At the BLYP level, L10 FeNi in P4/mmm, No. 123 (biaxial ε∥ = +3%, (100) plane) shows a lowest Γ-point phonon frequency excluding acoustic modes (imaginary reported as negative) of 151.8 cm-1. At the PET-OMat-S+D3(BJ) (machine-learned potential) level, SSeSi in P3m1, No. 156 shows a VRH shear modulus G of 25.52 GPa, a Hill Young's modulus EH of 65.56 GPa, an elastic tensor component C11 of 158.9 GPa, an elastic tensor component C12 of 42.25 GPa, an elastic tensor component C13 of 24.32 GPa and an elastic tensor component C33 of 45.19 GPa. At the GGA-PBEsol level, SiAl6 in C2/m (on the lattice of GaAl6) shows a theoretical Eg of 0.00 eV. At the GGA-PBE level, benitoite (BaO9Si3Ti) shows a formation energy of -2.95 eV atom⁻¹. According to GGA-PBE, CoFe2Ni8Pd in P4/mmm, No. 123 has a formation energy of -0.04 eV atom⁻¹. According to PBE+U, CoF6RbTm in Imma, No. 74 has a unit cell dimension a of 7.608 Å, a unit cell dimension b of 8.029 Å and a unit-cell edge length c of 11.11 Å. In experiments on Fe3O4 (Fd-3m), the volume is 10.50 Å³/atom (diffraction). According to GGA-PBEsol, magnetite (iron(II,III) oxide) in Fd-3m, No. 227 has an atomic volume of 10.1 Å³ per atom. According to PET-OMat-S (machine-learned potential), As2Pt2Sr in P4/nmm, No. 129 has a formation energy of -0.76 eV atom⁻¹. According to CHGNet 0.3.0+D3(BJ) (machine-learned potential), AlAs4In3 in R3m, No. 160 (biaxial ε∥ = +1.5%, (0001) plane) has an atomic volume of 26.9 Å³ per atom. At the GGA-PBEsol level, Ba3Fe2O5Se in P4/mmm, No. 123 shows an atomic volume of 16.5 Å³ per atom. At the GGA-PBE level, CGe3Si3Sn in Cm, No. 8 shows a formation energy of 0.18 eV atom⁻¹. According to PET-OMat-S (machine-learned potential), Ag3AuSn4 in C2/m, No. 12 (remark: doubtful: it relaxed to a cell whose proportions differ from the given one's by over 8%) has a VRH shear modulus G of 15.29 GPa, a Hill Young's modulus EH of 42.21 GPa, a Poisson's ratio (Voigt–Reuss–Hill average) of 0.380, a polycrystalline longitudinal elastic wave velocity vl of 3.029 km/s, a polycrystalline transverse sound velocity of 1.332 km/s and an elastic-constant Debye temperature TD of 155.2 K. Experiment gives unstrained SiC (4H, P63mc) a band gap of 3.23 eV (indirect). According to GW (G0W0@PBEsol), 4H-silicon carbide in P63mc, No. 186 (biaxial ε∥ = +1%, (11-20) plane) has a theoretical Eg of 2.94 eV. At the PBE+D3(BJ) level, Hf4Se7Te in Pm, No. 6 (biaxial ε∥ = +1%, (001) plane) shows an atomic volume of 25.2 Å³ per atom. At the rev-vdW-DF2 level, PdSe4Zr in P2/m, No. 10 (+1.2% [001] uniaxial strain) shows an average DOS within approximately ±0.2 eV of the Fermi level of 0.296 states/eV per atom, a strain energy of 0.403 meV/atom and a uniaxial stress σ (positive in tension) of 0.600 GPa. At the PET-OMAD-S (machine-learned potential) level, Al2InN4Sc in I-4, No. 82 (-2.4% [001] uniaxial strain) shows a strain energy of 2.153 meV/atom and a uniaxial stress σ (positive in tension) of -2.249 GPa. According to r²SCAN, CGeSn2 in P3m1, No. 156 has an atomic volume of 22.0 Å³ per atom. At the GGA-PBEsol level, Na2NiO2 in Immm (+2% uniaxial strain along [100]) shows a strain energy of 3.399 meV/atom and a uniaxial stress σ (positive in tension) of 4.471 GPa. According to revPBE, AgW in Cmmm, No. 65 (at 5 gigapascals) has an average DOS within approximately ±0.2 eV of the Fermi level of 0.631 states/eV per atom and a mean Fermi speed of 5.839 10⁵ m/s. At the HSEsol level, zinc silicon nitride in P3m1, No. 156 shows a theoretical smallest direct gap of 2.011 eV. According to GGA-PBEsol, Cd2Hg2O3Se in P4/mmm, No. 123 (in the unit cell of Hg2Cd2O3S) has an average DOS within approximately ±0.2 eV of the Fermi level of 0.127 states/eV per atom. According to PBEsol+D3(BJ), F3Ga4N3 in C2, No. 5 (remark: doubtful: it includes the strain energy of another functional's geometry) has a formation energy of -1.18 eV atom⁻¹. At the GGA-PBE level, Mo3N2Ti in Imm2, No. 44 shows an atomic volume of 12.0 Å³ per atom. According to GGA-PBE, As2GaIn2Sb in P3m1, No. 156 has an average DOS within approximately ±0.2 eV of the Fermi level of 0.067 states/eV per atom. At the GGA-PBE level, HfMoN4W2 in P3m1, No. 156 (+4.5% shear deformation between [1-100] and [11-20]) shows an average DOS within approximately ±0.2 eV of the Fermi level of 0.365 states/eV per atom, a strain energy of 11.77 meV/atom and a shearing stress of 7.857 GPa. According to MACE-MPA-0 (machine-learned potential), Ag2La2O10Si3 in I4/mmm, No. 139 has a lowest Γ-point phonon frequency excluding acoustic modes (imaginary reported as negative) of 35.66 cm-1. At the GGA-PBEsol level, NbTi5C2N2 in C2 (+1% biaxial strain in the (001) plane) shows an average DOS within approximately ±0.2 eV of the Fermi level of 0.613 states/eV per atom, a strain energy of 3.206 meV/atom and an average in-plane stress (tensile positive) of 4.521 GPa. According to LDA, Mo2O8ScTl in P-3m1, No. 164 (+2.4% [0001] uniaxial strain) (remark: doubtful) has a harmonic average of the effective mass of holes over crystal directions of 2.656 m_0. At the PET-OMat-S (machine-learned potential) level, a two-dimensional (2D) nanosheet of MoSSe (in-plane εxx = εyy = +1.5%) shows a lowest Γ-point phonon frequency excluding acoustic modes (imaginary reported as negative) of 122.3 cm-1. According to PET-OMAD-S+D3(BJ) (machine-learned potential), GaInP2 in Aem2, No. 39 has a formation energy of -0.25 eV atom⁻¹. Measurements on HfO2 (phase not stated) find a static permittivity of 25 (bulk value). According to GGA-PBE, HfO2 in Pbca has a total (electronic + ionic) dielectric constant of 19.2. According to vdW-DF-cx, K5NaSe3 in P-62m, No. 189 has a formation energy of -1.06 eV atom⁻¹.